Calculated properties

PBE+U run on Na₃Li₄VO₆ in R3, No. 146 finished: lattice constant a = 5.670 Å, lattice constant c = 17.13 Å
DFT (PBE) run on Ga₄AlN₅ in C2/m, No. 12 finished: calculated band gap = 0.91 eV [expt.: Al0.2Ga0.8N (alloy, wurtzite, P63mc): band gap 3.88 eV (film, 295 K, optical transmission)]
PET-OMat-S (machine-learned potential) run on Au3Cu3Sn2 in Amm2, -1.5% uniaxial strain along [010] finished: volume = 17.4 Å³/atom
DFT (PBEsol) run on La₂TiFeO₆ in P4/mmm, No. 123 finished: density of states within about 0.2 eV of the Fermi level = 0.401 states/eV per atom, spin polarisation near the Fermi level = -59.80 %, largest spin moment on one atom = 1.364 μB